Computed values

aluminum telluride AlTe (P-6m2) | r²SCAN | cell volume per atom 33 Å³ per atom
palladium silicide PdSi (P2_13) | r²SCAN | cell volume per atom 14 Å³ per atom [experimental value: PdSi (Pnma): volume 14.65 Å³/atom (diffraction)]
calcium rhodium antimonide Ca2Rh3Sb (R-3m) | r²SCAN | cell volume per atom 19 Å³ per atom
barium lanthanum oxide Ba3LaO4 (C2/m) | r²SCAN | cell volume per atom 20 Å³ per atom
Al2SiTe (Pna2_1) | r2SCAN+rVV10 | cell volume per atom 26 Å³ per atom
Hf2CSe (P63/mmc) | r2SCAN+rVV10 | cell volume per atom 16 Å³ per atom
La3Cu2 intermetallic (I4/mmm) | r²SCAN | cell volume per atom 27 Å³ per atom
half-Heusler PtMgSb | r²SCAN | cell volume per atom 21 Å³ per atom